1. Sb in Pm-3m: DFT-r2SCAN average volume per atom 29.3 A^3/atom; vs measured: volume = 31.55 Å³/atom (diffraction)
2. Hg6SeTe5 in No. 65: DFT-r2SCAN DOS within ~0.4 eV of EF 0.492 states/eV per atom
3. Mn2Co3Ni3 in No. 115: DFT-PBEsol average volume per atom 10.5 A^3/atom
4. ordered Na0.5Li2.5As in No. 156: DFT (LDA) calculated minimum direct band gap 1.176 eV
5. SnSi9 in I-4: DFT-PBEsol hole effective mass mh* harmonically averaged over directions 0.205 m_e
6. Hf3Si3N8 in No. 5: HSE06@PBE calculated electronic band gap 2.96 eV
7. Cs2TlNiF6 in No. 225: DFT-r2SCAN DOS within ~0.2 eV of EF 0.149 states/eV per atom, electron spin polarization in an energy window around EF 99.78 %, maximum atom-resolved spin moment 1.272 μB
8. copper in No. 225: DFT-PBE (remark: doubtful) G_VRH 52.13 GPa, Hill-averaged Young's modulus 139.4 GPa, C11 178.8 GPa, C12 124.8 GPa, C44 80.80 GPa, VRH Poisson's ratio 0.337; vs measured: shear modulus = 48 GPa (polycrystal, 293 K), Young's modulus = 130 GPa (soft), C11 = 171 GPa (single crystal, 298 K), C12 = 121.4 GPa (cubic, single crystal, 298 K), C44 = 75.6 GPa (single crystal, 300 K, ultrasonic pulse-echo), Poisson's ratio = 0.34 (fcc, 298 K)
9. InCu7O4 in No. 12, -3% biaxial strain in the (100) plane: DFT-PBE (remark: doubtful: the gap is so narrow that the bands may be crossed or inverted) calculated electronic band gap 0.13 eV
10. chalcopyrite beryllium silicon nitride, +1.6% uniaxial strain along [001]: MACE-MPA-0 (machine-learned potential) average volume per atom 8.5 A^3/atom; vs measured: unstrained BeSiN2 (Pna21): volume = 8.36 Å³/atom (diffraction)
11. delta-H3AlO3: DFT-PBE largest H–ligand distance in the first coordination shell 1.002 Å
12. 2H-gallium monophosphide: DFT-PBEsol average volume per atom 20.1 A^3/atom; vs measured: GaP (F-43m): volume = 20.24 Å³/atom (diffraction)
13. cubic strontium tin oxide in No. 221, on the lattice of BaSnO3: GW (G0W0 from PBE) calculated electronic band gap 2.24 eV; vs measured: SrSnO3 (Pnma): optical gap = 3.88 eV (298 K, direct allowed, undoped sample, UV-visible absorption)
14. Mn4HgO8 in No. 12, on the lattice of Mn4ZnO8: revPBE calculated electronic band gap 0.00 eV
15. TaVC2 in P4/mmm: DFT-PBE (remark: without LO-TO splitting) highest phonon wavenumber at q = 0 (without LO–TO splitting) 675 cm^-1
16. hexagonal boron nitride, -3% biaxial strain in the (0001) plane: rev-vdW-DF2 lattice strain Δd/d0 of the (0001) planes -0.516 %
17. SrPbTiSnO6 in Pmm2: HSE03 calculated electronic band gap 3.91 eV
18. Na2AgI3 in No. 164: DFT (LDA) (remark: without LO-TO splitting) highest phonon wavenumber at q = 0 (without LO–TO splitting) 186 cm^-1
19. CsKS in F-43m: r2SCAN+D4 (remark: without LO-TO splitting) highest phonon wavenumber at q = 0 (without LO–TO splitting) 148 cm^-1
20. ZrTaWC3 in P-3m1, -0.8% uniaxial strain along [1-100]: DFT-PBEsol average strain perpendicular to the loading direction 0.209 %
21. BaSrHf2O6 in Pmm2, at 3 GPa: DFT-PBE (remark: doubtful) hole effective mass mh* harmonically averaged over directions 1.221 m_e
22. CuIn2Al3O8 in No. 8, +1.6% biaxial strain in the (001) plane: DFT-PBE cell length a 17.38 Å, b 3.322 Å, c 5.652 Å, mass per unit volume 5.139 g/cc, average nearest-neighbor distance 1.913 Å, shortest In–neighbor distance in the first coordination shell 2.132 Å
23. GaBP2 in No. 156, -1.6% biaxial strain in the (0001) plane: PBE+D3(BJ) (remark: doubtful: the gap is so narrow that the bands may be inverted) hole effective mass mh* harmonically averaged over directions 0.325 m_e
24. wurtzite magnesium telluride, started as Cmc21: DFT-PBE mass per unit volume 3.660 g/cc, average nearest-neighbor distance 2.817 Å, cell length a 4.607 Å, c 7.499 Å, minimum Mg–neighbor distance d_min 2.817 Å; vs measured: density = 3.85 g/cm³ (wurtzite), a = 4.53, c = 7.36 Å (wurtzite (B4))